## AtBr2F [Cmc21]
HSE06+D3 results
remark: doubtful: it relaxed to a cell whose proportions differ from the given one's by over 8%
calculated E_g (direct): 2.328 eV
hole effective mass m_h* harmonically averaged over directions: 1.807 mₑ

## SnEu3SeTe3 [R3m]
MACE-MPA-0 (machine-learned potential) results
frequency of the lowest Γ-point optical mode (negative values denote imaginary frequencies): 35.36 1/cm

## Ni12CoMn3 [P4/mmm]
DFT (r2SCAN) results
cell parameter a: 3.534 Å
lattice constant c: 14.17 Å
ρ_calc: 8.709 g/cm^3
average nearest-neighbor distance ⟨d_NN⟩: 2.483 Å

## Co5Zr4Mg [P4/mmm]
MS1 results
remark: doubtful
total magnetic moment per atom: 0.4 μB/atom

## Pd2MnSc [P4/mmm]
DFT (r2SCAN) results
electronic density of states near the Fermi level (within about 0.2 eV): 0.452 states/eV per atom
⟨v_F⟩: 4.388 10⁵ m/s
spin polarisation near the Fermi level: -73.94 %
largest local spin magnetic moment μ_spin: 4.006 μ_B

## ordered InGaTe1.5S1.5 [Cm]
GW (G₀W₀@r2SCAN) results
calculated E_g (direct): 1.161 eV

## W2Pt4Ni3 [C2/m], +2.4% uniaxial strain along [100]
DFT (r2SCAN) results
cell parameter a: 8.818 Å
lattice parameter b: 3.738 Å
lattice constant c: 7.996 Å
ρ_calc: 17.70 g/cm^3
average nearest-neighbor distance ⟨d_NN⟩: 2.605 Å
shortest Pt–neighbor distance in the first coordination shell: 2.598 Å

## BiIn2SbTe6 [Cm]
rev-vdW-DF2 results
mean atomic volume: 33 Å3/atom

## Pd12MnHf3 [P4/mmm], +4.5% shear strain between [001] and [110]
DFT (PBEsol) results
electronic density of states near the Fermi level (within about 0.4 eV): 0.372 states/eV per atom
spin polarisation near the Fermi level: 14.67 %
elastic strain energy: 11.15 meV atom⁻¹
shear stress: 5.208 GPa

## Fe3Zn2Ge [R-3m], spins parallel
DFT (PBEsol) results
cell parameter a: 4.850 Å
lattice constant c: 11.31 Å
ρ_calc: 8.017 g/cm^3
average nearest-neighbor distance ⟨d_NN⟩: 2.473 Å

## Na6Cs3SbAs2O12 [I222]
hybrid DFT (HSE06) results
ρ_calc: 3.952 g/cm^3
average nearest-neighbor distance ⟨d_NN⟩: 2.066 Å
cell parameter a: 5.930 Å
lattice parameter b: 7.965 Å
lattice constant c: 17.80 Å
average first-shell bond length around the Cs site: 3.022 Å

## C6H4N2O [P21/c], at 0.5 GPa
mTASK results
calculated energy band gap: 3.3 eV

## Zn2HgSnTe2Se2 [P1]
hybrid DFT (HSE06) results
calculated E_g (direct): 1.894 eV
hole effective mass m_h* harmonically averaged over directions: 0.556 mₑ

## Pt2Pu2Ge [P4/mbm]
DFT (r2SCAN) results
remark: not the ground state
E_f: -0.9 eV per atom

## C2H4N2O2 [P21/c]
LAK results
hole effective mass m_h* harmonically averaged over directions: 2.488 mₑ

## AlFeSrSe4 [P4/nbm], at 3 GPa
DFT (PBEsol) results
cell parameter a: 7.464 Å
lattice constant c: 5.936 Å
ρ_calc: 4.884 g/cm^3
average nearest-neighbor distance ⟨d_NN⟩: 2.480 Å
shortest Al–neighbor distance in the first coordination shell: 2.398 Å
maximum first-shell bond length around aluminum: 2.398 Å

## POCl3 [Pmn21], at 3 GPa
HSE06+D3 results
calculated E_g (direct): 6.447 eV
median photon energy hν for optical transitions: 12.03 eV

## Al8Ti [I4/mmm]
hybrid DFT (HSE06) results
E_f: -0.1 eV per atom

## tetragonal YNbO4 [I41/a], at 6 GPa
hybrid DFT (HSE06) results
calculated E_g (direct): 5.777 eV
measured: YNbO4 (C2/c): optical gap 4.4 eV (at an unstated temperature, from Tauc plots of transmittance, on a single crystal)

## Mo2C [I4/mcm]
PET-OMAD-S (machine-learned potential) results
E_f: 0.1 eV per atom
measured: Mo2C (β, hexagonal, P63/mmc): formation enthalpy -46 kJ/mol (298 K)

## WZrS4 [P2/m]
r2SCAN+rVV10 results
remark: doubtful: it includes the strain energy of another functional's geometry
E_f: -1.2 eV per atom

## Sc6N [P-31m], on the lattice of Sc6O
DFT (r2SCAN) results
electronic density of states near the Fermi level (within about 0.2 eV): 1.541 states/eV per atom

## ordered Ta0.5Nb0.5Co2 [P-3m1]
hybrid DFT (HSE06) results
electronic density of states near the Fermi level (within about 0.4 eV): 0.430 states/eV per atom
spin polarisation near the Fermi level: 9.16 %
largest local spin magnetic moment μ_spin: 2.204 μ_B

## CdAlAu4Ca4 [Pmmm]
DFT (r2SCAN) results
electronic density of states near the Fermi level (within about 0.2 eV): 0.498 states/eV per atom